TaRu3Ga2 (space group P4/mmm) was studied in HISS, where its theoretical band gap equals 0.00 eV. Within LDA, CdCa₄Ba (space group #123) ((001) plane strained biaxially by +3%) is found to have a theoretical band gap of 0.00 eV. Within HSE06, BiPO₄ (space group #88) (at the lattice parameters of BiVO₄) is found to have a theoretical band gap of 4.52 eV. In experiments on BiPO4 (P21/c), the optical gap is 3.8 eV (from a Tauc plot for an indirect gap, at an unstated temperature, by diffuse reflectance, on a powder). ZrCaN₂ (space group #129) was studied in HSE06, where its theoretical band gap equals 2.56 eV. Zn₃AuPt₂ (space group #123) (under 3 GPa) was studied in vdW-DF-C09, where its theoretical band gap equals 0.00 eV. Within HSE06, MgBaAsBr (space group #129) ((110) plane strained biaxially by -1%) is found to have a theoretical band gap of 1.79 eV. Within HSE06, Ba2MgAl2As4 (space group C2/m) is found to have a theoretical band gap of 0.87 eV. Within SCAN+rVV10, SnAlAuS₄ (space group #82) is found to have a theoretical band gap of 1.36 eV. Within evGW0@PBEsol, PtK₂S₂ (space group #36) is found to have a theoretical band gap of 2.75 eV. Within rMS-RPBEl, Zr2AlC MAX phase (space group P63/mmc) is found to have a theoretical band gap of 0.00 eV. Within HSE06, YSc₂N₃ (space group #59) is found to have a theoretical band gap of 0.91 eV. Within r2SCAN, IrPt2Ag (space group Pmmm) (on the lattice of IrPt2Cu) is found to have a theoretical band gap of 0.00 eV. Cs₂SbO₃F (space group #107) was studied in HISS, where its theoretical band gap equals 3.23 eV. Within CAM-B3LYP, Te (space group #148) is found to have a theoretical band gap of 3.47 eV. Experiment gives Te (P3121) a band gap of 0.35 eV (300 K). Within HSE06, NiCo₃Si₂ (space group #115) is found to have a theoretical band gap of 0.00 eV. β-cristobalite SiO2 (space group I-42d) (+3.6% shear strain between [110] and [001]) was studied in r2SCANh, where its theoretical band gap equals 7.37 eV. As measured, unstrained SiO2 (phase not stated) has a band gap of 9.0 eV (indirect). Cu₃InPd₂ (space group #123) was studied in HISS, where its theoretical band gap equals 0.00 eV. CdGa2S4 (space group I-4) (on the lattice of CoGa2S4) was studied in PBEsol, where its theoretical band gap equals 2.18 eV. Experiment gives unstrained CdGa2S4 (I-4) a band gap of 3.44 eV (298 K, direct; nature of gap disputed, absorption). ZnCuRu₂ (space group #99) was studied in HSE06, where its theoretical band gap equals 0.00 eV. In₄SrBa₃N₄ (space group #107) was studied in SG4, where its theoretical band gap equals 0.00 eV. PbSi₇ (space group #8) was studied in HLE17, where its theoretical band gap equals 0.56 eV. SnSrNa₂Br₆ (space group #146) was studied in TPSSh, where its theoretical band gap equals 4.22 eV. half-Heusler IrNbGe (space group #216) was studied in HSE06, where its theoretical band gap equals 1.29 eV. Within PBEsol, MoNbHf₄ (space group #65) is found to have a theoretical band gap of 0.00 eV.